{"compound": "Al6Cu2AgCo", "space_group": "P3m1", "method": "r²SCAN", "average DOS within approximately ±0.2 eV of the Fermi level [states/eV per atom]": 0.184}
{"compound": "SnBr4", "space_group": "P21/c", "method": "GLLB-SC", "effective mass of electrons [m₀]": 0.81}
{"compound": "InTe", "space_group": "Fm-3m", "system": "+1% biaxial strain in the (001) plane", "method": "GGA-PBE", "average DOS within approximately ±0.2 eV of the Fermi level [states/eV per atom]": 0.512, "strain energy per atom [meV per atom]": 1.275, "mean in-plane stress σ∥ (positive = tensile) [GPa]": 0.653}
{"compound": "Cr3LuLa2O9", "space_group": "P6_3cm", "method": "PBE+U", "lattice parameter along the a axis [Å]": 6.270, "c-axis lattice parameter [Å]": 12.03}
{"compound": "Pb6S5Se", "space_group": "P-3m1", "method": "r²SCAN", "theoretical smallest valence-to-conduction band gap at the same k-point [eV]": 0.746}
{"compound": "NiAs-type CrTe", "space_group": "P63/mmc", "system": "-3% biaxial strain in the (0001) plane, other dimensions held", "method": "BLYP", "average DOS within approximately ±0.2 eV of the Fermi level [states/eV per atom]": 0.538, "mean magnitude of the group velocity on the Fermi surface [10⁵ m/s]": 3.471, "spin polarisation near the Fermi level [%]": 48.96, "largest local spin magnetic moment μ_spin [Bohr magnetons]": 3.748, "experiment": "unstrained CrTe (NiAs type, P63/mmc): ordered moment = 2.45 μB (for Cr)"}
{"compound": "SrGa2Se4", "space_group": "Cccm", "system": "-1.2% biaxial strain in the (010) plane", "method": "r²SCAN", "effective mass of electrons [m₀]": 0.35}
{"compound": "ordered W0.5Mo0.5S2", "space_group": "Pm", "system": "+2.25% biaxial strain in the (001) plane", "method": "PBE+D3(BJ)", "lowest optical phonon frequency at Γ (imaginary shown as negative) [1/cm]": 142.0, "mean high-frequency relative permittivity": 12.90, "orientationally averaged refractive index in the long-wavelength limit": 3.591}
{"compound": "ordered Ta0.5Nb0.5O2", "space_group": "P-42_1m", "method": "PET-OMat-S (machine-learned potential)", "atomic volume [Å3/atom]": 12.1}
{"compound": "ordered GaP0.4As0.6", "space_group": "R3m", "method": "r²SCAN+rVV10", "theoretical smallest valence-to-conduction band gap at the same k-point [eV]": 1.031, "experiment": "GaP0.4As0.6 (alloy, F-43m): band gap = 1.91 eV (300 K)"}
{"compound": "SiO2", "space_group": "P6222", "system": "-1% biaxial strain in the (10-10) plane", "method": "LDA", "atomic volume [Å3/atom]": 13.3, "experiment": "unstrained SiO2 (P6222): volume = 13.23 Å³/atom (diffraction)"}
{"compound": "SrCaHfPbO6", "space_group": "F-43m", "method": "r²SCAN", "theoretical density [g/cm3]": 7.094, "average nearest-neighbor distance ⟨dNN⟩ [Å]": 2.221, "lattice parameter along the a axis [Å]": 8.294, "⟨dNN⟩ (Pb site, 6-fold coordination) [Å]": 2.114}
{"compound": "LaY3O6", "space_group": "R3", "system": "-1.2% biaxial strain in the (0001) plane", "method": "GGA-PBEsol", "reciprocal of the direction-averaged inverse hole effective mass [m₀]": 1.711, "strain energy per atom [meV per atom]": 4.011, "mean in-plane stress σ∥ (positive = tensile) [GPa]": -3.467}
{"compound": "ordered Ta0.4Nb0.6C", "space_group": "R-3m", "method": "GGA-PBE", "ΔHf [eV per atom]": -0.63}
{"compound": "WC-type NbN", "space_group": "P-6m2", "system": "+0.5% biaxial strain in the (0001) plane", "method": "GGA-PBE", "lattice parameter along the a axis [Å]": 2.974, "c-axis lattice parameter [Å]": 2.876, "theoretical density [g/cm3]": 8.056, "average nearest-neighbor distance ⟨dNN⟩ [Å]": 2.240, "minimum distance from Nb to its nearest neighbors [Å]": 2.240, "maximum distance from Nb to its first-shell neighbors [Å]": 2.240, "experiment": "unstrained NbN (NaCl type, Fm-3m): density = 8.4 g/cm³; unstrained NbN (WC type, P-6m2): a = 2.95 Å (Nb-rich limit of homogeneity range)"}
{"compound": "PtAu", "space_group": "P-6m2", "system": "+1.5% biaxial strain in the (0001) plane", "method": "GGA-PBEsol", "lattice strain perpendicular to the (0001) planes [%]": -1.497}
{"compound": "Y4Sb2Te3", "space_group": "P-43m", "method": "r²SCAN", "theoretical smallest valence-to-conduction band gap at the same k-point [eV]": 0.161}
{"compound": "Ni12Fe3Mn", "space_group": "P4/mmm", "system": "-0.8% biaxial strain in the (001) plane", "method": "GGA-PBEsol", "net spin moment [Bohr magnetons per atom]": 1.20}
{"compound": "HfZr2TiO8", "space_group": "C2/m", "method": "r²SCAN", "remark": "doubtful: it includes the strain energy of another functional's geometry", "ΔHf [eV per atom]": -3.65}
{"compound": "CsKCrF6", "space_group": "F-43m", "method": "LDA", "theoretical density [g/cm3]": 3.901, "average nearest-neighbor distance ⟨dNN⟩ [Å]": 2.067, "lattice parameter along the a axis [Å]": 8.318, "⟨dNN⟩ (Cr site, 6-fold coordination) [Å]": 1.814}
{"compound": "ZnGeSe2", "space_group": "R-3m", "method": "LDA", "bulk modulus [GPa]": 77}
{"compound": "tetragonal BaO2", "space_group": "I4/mmm", "method": "GGA-PBE", "lowest optical phonon frequency at Γ (imaginary shown as negative) [1/cm]": 134.0}
{"compound": "inverse perovskite InSc3N", "method": "GGA-PBEsol", "ΔHf [eV per atom]": -1.25}
{"compound": "Sn2PbBaO6", "space_group": "P4/mmm", "method": "GGA-PBEsol", "lowest optical phonon frequency at Γ (imaginary shown as negative) [1/cm]": -83.18}